Calculated properties

When NaBeP (11-20) (P63/mmc, hexagonal) (9.2 Å thin film) is calculated with HSE, the calculated Eg^dir is 2.448 eV.
When CdSiP2 (110) (I-42d, tetragonal) (14.0 Å thin film) is calculated with HSE, the calculated Eg^dir is 1.878 eV. As measured, bulk CdSiP2 (chalcopyrite, I-42d) has a smallest direct gap of 2.75 eV (300 K, electroreflectance).
We ran HSE on the (001) surface of La2Se3 (P21/m) (8.4 Å film) and found that its calculated Eg^dir is 1.790 eV. In the lab, bulk La2Se3 (I-43d) shows a band gap of 2.3 eV.
We ran HSE on Tl2Pb2Se3 (110) (C2/m, monoclinic) (4.1 Å thin film) and found that its calculated Eg^dir is 2.070 eV.
We ran HSE on YSO (110) (Cmce, orthorhombic) (5.1 Å thin film) and found that its calculated Eg^dir is 3.356 eV.
When the (010) facet of Rh2O3(II) (10.3 Å thin film) is calculated with HSE12, the calculated Eg^dir is 1.550 eV. As measured, bulk Rh2O3 (III, Pbca) has a band gap of 1.2 eV.
We ran r²SCAN on ordered Cd0.5Hg0.5O (R-3m, rhombohedral) and found that its calculated Eg^dir is 0.782 eV.
When a nanosheet of ZrPtSSe3 (Pm, monoclinic) (2 ML) is calculated with MS1, the calculated Eg^dir is 0.855 eV.
When CaSnS2 (P4/nmm) is calculated with revTPSS, the calculated Eg^dir is 0.461 eV.
We ran TASK on Sb2SSeI2 (Pm) and found that its calculated Eg^dir is 1.956 eV.
We ran HSE on Ba2CaSeO6 (Fm-3m, cubic) and found that its calculated Eg^dir is 4.481 eV.
When Li2TlAsI6 (10-10) (R-3, rhombohedral) (8.3 Å thin film) is calculated with HSE, the calculated Eg^dir is 2.204 eV.
When ordered Sc0.6In0.2Ga0.2N (010) (Imm2, orthorhombic) (9.0 Å thin film) is calculated with HSE, the calculated Eg^dir is 2.067 eV.
We ran HSE on PbSnSTe (Cm, monoclinic) and found that its calculated Eg^dir is 0.825 eV.
We ran sX-LDA on the (11-20) surface of Ba2AuO2I (R-3m) (6.5 Å film) and found that its calculated Eg^dir is 2.954 eV.
When ordered SrSe0.8Te0.2 (100) (I4/m, tetragonal) (14.9 Å thin film) is calculated with GAM, the calculated Eg^dir is 2.165 eV.
When a sheet of TlCdF2Br (P4mm) (1 layer) is calculated with HSE12s, the calculated Eg^dir is 1.421 eV.
When Li2CaAg2P2 (10-11) (R-3m, rhombohedral) (3.6 Å thin film) is calculated with r²SCAN (remark: doubtful: the gap is so narrow that the bands may be crossed or inverted), the calculated Eg^dir is 0.122 eV.
When Cs2LiIrBr6 (P-3m1, trigonal) is calculated with HSE, the calculated Eg^dir is 3.235 eV.
We ran r²SCAN on CdZn2S2Te (11-20) (P3m1, trigonal) (8.1 Å thin film) and found that its calculated Eg^dir is 2.004 eV.
When SrLaAsS (11-20) (R3m, rhombohedral) (8.6 Å thin film) is calculated with HSE, the calculated Eg^dir is 1.685 eV.
We ran HISS+SOC on Pb3TeO4I2 (Amm2, orthorhombic) and found that its calculated Eg^dir is 2.860 eV.
When TeO2 (010) (Fdd2, orthorhombic) (13.2 Å thin film) is calculated with HSE, the calculated Eg^dir is 4.833 eV. Measurements on bulk TeO2 (alpha-TeO2 (paratellurite), P41212) find a smallest direct gap of 3.79 eV (powder, diffuse reflectance spectroscopy).
When a sheet of SnZnSSe (P3m1) (3 layers) is calculated with HSE, the calculated Eg^dir is 1.727 eV and the harmonic mean of the directional hole effective masses is 2.223 mₑ.
We ran GGA-PBEsol on MgHg2SSe2 (010) (Cmc21, orthorhombic) (7.3 Å thin film) and found that its calculated Eg^dir is 1.199 eV.
We ran HSE on the (001) surface of GeSi4 (I41/amd) (6.8 Å film, hydrogen-capped) and found that its calculated Eg^dir is 2.354 eV.
When BaSn2Te3 (010) (P-1, triclinic) (14.0 Å thin film) is calculated with DFT-LDA, the calculated Eg^dir is 0.880 eV.
We ran HSE06+D3 on Ti2PdS6 (P-1, triclinic) and found that its calculated Eg^dir is 1.322 eV.
When Sr2CaP4 (010) (Fdd2, orthorhombic) (12.8 Å thin film) is calculated with r²SCAN, the calculated Eg^dir is 1.194 eV.
We ran HSE06+D3 on a nanosheet of CdSbO2F (P21/m, monoclinic) (1-layer slab) and found that its calculated Eg^dir is 3.604 eV.
We ran HSE on the (100) surface of BaAgSeF (P4/nmm) (6.5 Å film) and found that its calculated Eg^dir is 1.812 eV.
When RbAuS2 (100) (P4/mbm, tetragonal) (15.3 Å thin film) is calculated with GGA-PBEsol, the calculated Eg^dir is 1.322 eV.